Crystal & Space group & Case & Method & Remark & Result & expt. \\
\hline
Zr2WMoN4 & Cm & +1% biaxial strain in the (001) plane & PBEsol & - & density of states within about 0.2 eV of the Fermi level 0.294 states/eV per atom; energy relative to the unstrained cell 4.276 meV/atom; mean in-plane stress, positive in tension 6.316 GPa & - \\
stishovite (SiO2) & P42/mnm & - & LDA & - & volume 7.7 Å³/atom & volume = 7.77 Å³/atom (diffraction) \\
WO3 (tungsten trioxide) & Pm-3m & +1.5% biaxial strain in the (110) plane, other dimensions held & SevenNet-0 (machine-learned potential) & without LO-TO splitting & top optical phonon 560 cm-1 & - \\
Nb2Si3C5 & P3m1 & - & PBE & - & volume 12.0 Å³/atom & - \\
In3GaSe3S & P3m1 & - & PBE+D3 & - & mean electron mass 0.09 m_e & - \\
NbW2MoSi8 & P2/m & - & PET-MAD-S 1.6 (machine-learned potential) & - & energy of formation -0.39 eV/atom & - \\
wurtzite Si0.5Ge0.5 & P6_3mc & +1.2% biaxial strain in the (11-20) plane & PBEsol & - & lattice constant a 3.943 Å; lattice constant c 6.540 Å; density 3.831 g/cm³; mean distance to the nearest neighbour 2.410 Å; shortest distance from Ge to its first shell of neighbours 2.410 Å; longest distance from Ge to its first shell of neighbours 2.441 Å & - \\
HfPdS4 & P2/m & - & LDA & - & energy of formation -0.96 eV/atom & - \\
CoWP & Pnma & +3% biaxial strain in the (001) plane & CHGNet 0.3.0 (machine-learned potential) & doubtful: it relaxed to a cell whose proportions differ from the given one's by over 8% & energy relative to the unstrained cell 8.906 meV/atom; mean in-plane stress, positive in tension 3.861 GPa & - \\
GeSi5N8 & I-4 & +4.5% biaxial strain in the (100) plane, other dimensions held & r2SCAN & - & mean electron mass 0.44 m_e & - \\
alpha-Ga2O3 & R-3c & - & PBE & without LO-TO splitting & top optical phonon 643 cm-1 & Ga2O3 (corundum, R-3c): highest zone-centre phonon = 686.7 cm⁻¹ (film, Raman scattering) \\
rock-salt lutetium monoselenide & Fm-3m & - & PBE & without LO-TO splitting & top optical phonon 178 cm-1 & - \\
3C-silver & - & - & MACE-MPA-0 (machine-learned potential) & - & volume 18.0 Å³/atom & volume = 17.05 Å³/atom (293 K, diffraction) \\
ordered Mg0.25Zn0.75O & P3m1 & +2% uniaxial strain along [0001] & PBEsol & - & volume 11.9 Å³/atom & - \\
K3B2Nb3O12 & P31m & +2.4% biaxial strain in the (0001) plane, other dimensions held & PBEsol & - & mean distance to the nearest neighbour 1.842 Å; shortest distance from K to its first shell of neighbours 2.849 Å; longest distance from K to its first shell of neighbours 3.401 Å & - \\
YGaN2 & R-3m & - & PBEsol & - & computed band gap 1.44 eV & - \\